First-principles data

Within DFT-r2SCAN, HoMgO3 (Pnma) is found to have a volume of 11.4 Å³/atom.
Y$_{2}$Zn$_{17}$ (R$\bar{3}$m, #166) was studied in DFT-r2SCAN, where its volume equals 15.4 Å³/atom. When it is measured, the volume is 16.07 Å³/atom (diffraction).
Hf6FeIn2 (P-62m) was studied in DFT-r2SCAN, where its volume equals 20.9 Å³/atom.
Within DFT-r2SCAN, rubidium germanium chloride (RbGeCl$_{3}$) (R3c, #161) is found to have a volume of 31.3 Å³/atom. In experiments on RbGeCl3 (P21/m), the volume is 30.86 Å³/atom (diffraction).